First-principles data

Compound & Symmetry & Case & Theory & Volume [A^3/atom] & measured \\
\hline
ordered HgSi$_{0.25}$Ge$_{0.75}$ & No. 160 & - & DFT (LDA) & 24.7 & - \\
ScGa3Al2 & P-3m1 & - & r2SCAN-L & 17.1 & - \\
GaTa$_2$C MAX phase & No. 194 & - & DFT-PBEsol & 14.0 & - \\
CdZn4S3Te2 & R3m & +0.75% biaxial strain in the (11-20) plane & HISS & 24.3 & - \\
omega-Zr & No. 191 & - & GAM & 23.6 & Zr (Im-3m): volume 23.72 Å³/atom (diffraction) \\
IrBiS & P213 & - & DFT (LDA) & 18.8 & - \\
Hf$_2$Ba$_3$O$_7$ & No. 139 & biaxial ε$_∥$ = +1.5%, (100) plane & r2SCAN+D3(BJ)-ATM & 16.1 & - \\
Al$_3$Pd$_2$La & No. 191 & - & DFT-r2SCAN & 18.6 & volume 18.51 Å³/atom (diffraction) \\
PbMg$_2$GeP$_4$ & No. 82 & - & DFT-r2SCAN & 24.2 & - \\
Sb$_2$O$_2$Se & No. 11 & - & HSE06+D3(BJ) & 21.0 & - \\
fluorite-type PtGa2 & Fm-3m & -1% uniaxial strain along [001] & SevenNet-0 (machine-learned potential) & 18.1 & unstrained PtGa2 (Fm-3m): volume 17.21 Å³/atom (diffraction) \\
HfWS2Te2 & P-6m2 & - & r2SCAN+rVV10 & 23.8 & - \\
In$_5$Mg$_3$Ni$_4$ & No. 215 & - & DFT (LDA) & 18.3 & - \\
InAlSi$_2$O$_7$ & No. 5 & - & r2SCAN+D4 & 10.6 & - \\
Zn$_3$Se$_2$Te & No. 44 & - & DFT-PBEsol & 24.1 & - \\
ordered Si$_{0.5}$Ge$_{0.1}$Sn$_{0.4}$ & No. 119 & at p = 4 GPa & PBEsol0+SOC & 24.1 & - \\
TiScMg & No. 107 & - & DFT-PBEsol & 20.5 & - \\
ordered ZnS$_{0.75}$Se$_{0.25}$ & No. 25 & - & SOGGA & 19.8 & - \\
Ni2AuPb & Fm-3m & - & DFT (LDA) & 14.5 & - \\
ordered Sn$_{0.5}$Ge$_{0.5}$O$_2$ & No. 119 & - & PET-OMAD-S (machine-learned potential) & 12.1 & - \\
Zn$_2$SiO$_4$ & No. 121 & uniaxially strained by -0.5% along [001] & DFT-r2SCAN & 12.3 & unstrained Zn2SiO4 (R-3): volume 12.46 Å³/atom (diffraction) \\
ordered Ag$_2$Si$_{0.5}$Ge$_{0.5}$Se$_3$ & No. 8 & - & DFT-r2SCAN & 25.2 & - \\
Cu2AlBSe4 & I-4 & - & vdW-DF3-opt1 & 19.0 & - \\
CuIrWV & No. 47 & - & DFT (LDA) & 13.2 & - \\